1. Ag2SeO4 (Fddd): r2SCAN+D3(BJ) atomic volume 14.5 Å3/atom [measured: volume = 14.60 Å³/atom (diffraction)]
2. Ga6Al2N7P (P3m1), As substituting for N (site 3 of 7), 14.3% As: r²SCAN a-axis lattice constant 3.335 Å, lattice parameter c 22.23 Å, average bond length at the dopant site (4 nearest neighbors) 2.332 Å, per-atom volume change ΔV/V0 10.77 %
3. Hf2Ti2Te3S3Se2 (P1): rev-vdW-DF2 calculated density 6.174 g cm⁻³, mean nearest-neighbor separation 2.561 Å, a-axis lattice constant 7.232 Å, b lattice parameter 7.281 Å, lattice parameter c 7.368 Å, mean bond length at the S site for 3-fold coordination 2.493 Å
4. orthorhombic Zn5Au2Ca (Immm): r²SCAN electronic DOS in a window of about ±0.4 eV centered on the Fermi energy 0.375 states/eV per atom
5. monoclinic Cd7MnAs16 (C2), long dopant–dopant distance: LDA net magnetic moment of the simulation cell (spin only) 9.922 μ_B, highest spin magnetic moment among all atomic sites 4.650 μ_B
6. MnFe3PtNi3 (P4mm), (110) surface, 7.3 Å film: r²SCAN electronic DOS in a window of about ±0.2 eV centered on the Fermi energy 0.668 states/eV per atom, electron spin polarization in an energy window around EF -49.80 %, highest spin magnetic moment among all atomic sites 4.179 μ_B
7. hexagonal TiNbCSn (P-6m2), neutral tin monovacancy (V_Sn) (next to 6 Sn and 6 Ti), vs. pure elements, 32 atoms/cell: r²SCAN (remark: doubtful) formation energy 1.69 eV
8. orthorhombic Ga4FeSr (Pmma), germanium-on-gallium substitution (Ge_Ga) (4-fold site), 1 in every 16 substituted: GGA-PBEsol electronic DOS in a window of about ±0.4 eV centered on the Fermi energy 0.604 states/eV per atom, electron spin polarization in an energy window around EF -12.12 %, highest spin magnetic moment among all atomic sites 0.558 μ_B
9. orthorhombic Pt2Co (Cmcm): MEAM (force field) atomic volume 14.1 Å3/atom
10. 4H-SnS2 (P63mc), selenium-on-tin substitution (Se_Sn), doped with 25% selenium: DD-RSH-CAM calculated maximum bandgap in the neighbourhood of the Fermi energy 1.406 eV, calculated highest occupied to lowest unoccupied eigenvalue gap 1.406 eV [measured: undoped SnS2 (4-layer polytype, P63mc): band gap = 2.22 eV (optical absorption)]
11. SnGeBi2Se5 (Cm), (010) surface, 11.6 Å film: optB86b-vdW E_vac − E_VBM 4.84 eV
12. trigonal Rh3Y2Mg (P-3m1), palladium-on-rhodium substitution (Pd_Rh) (next to 4 Mg and 4 Y), 1 in every 18 substituted: r²SCAN electronic DOS in a window of about ±0.4 eV centered on the Fermi energy 0.331 states/eV per atom
13. IrNi3Se8 (P-3m1): r2SCAN+D3(BJ) atomic volume 18.5 Å3/atom
14. orthorhombic Fr2Te3 (Cmc21), (110) surface plane, slab thickness = 20.8 Å: PET-MAD-S 1.6 (machine-learned potential) specific surface energy 0.20 J/m^2
15. rhombohedral AlPdMgBa (R3m), (11-20) surface plane, slab thickness = 6.7 Å: GGA-PBEsol electronic DOS in a window of about ±0.2 eV centered on the Fermi energy 0.829 states/eV per atom
16. hexagonal Zr4C2SbAs (P-6m2): vdW-DF-cx electronic DOS in a window of about ±0.4 eV centered on the Fermi energy 0.461 states/eV per atom
17. tetragonal Pd4Pt (I4/m): MS-PBEl electronic DOS in a window of about ±0.2 eV centered on the Fermi energy 1.958 states/eV per atom
18. trigonal GaInPt4Y2 (P-3m1): GGA-PBEsol incompressibility 142 GPa
19. tetragonal Lu2Ba3O6 (I4/mmm): HSE06 a-axis lattice constant 4.303 Å, lattice parameter c 21.42 Å, calculated density 7.183 g cm⁻³, mean nearest-neighbor separation 2.264 Å, minimum nearest-neighbour distance 2.067 Å
20. Ga3NP2 (I-4m2), (100) surface, 7.3 Å film: GGA-PBEsol calculated bandgap 0.41 eV
21. cubic AlCuPtMn (F-43m): vdW-DF-cx net magnetization 0.91 μB per atom
22. monoclinic ScYRb2Se4 (P2/m): AK13 calculated maximum bandgap in the neighbourhood of the Fermi energy 2.511 eV, calculated highest occupied to lowest unoccupied eigenvalue gap 2.511 eV
23. rhombohedral Bi2Te3 (R-3m), arsenic-on-tellurium substitution (As_Te) (3-fold site), 1 in every 21 substituted: r2SCAN+D3(BJ) a-axis lattice constant 4.374 Å, lattice parameter c 31.22 Å, average bond length at the dopant site (3 nearest neighbors) 2.817 Å, per-atom volume change ΔV/V0 -2.112 %
24. monoclinic CuIrBa (C2/m), (100) surface plane, slab thickness = 10.6 Å: GGA-PBEsol E_vac − EF 2.55 eV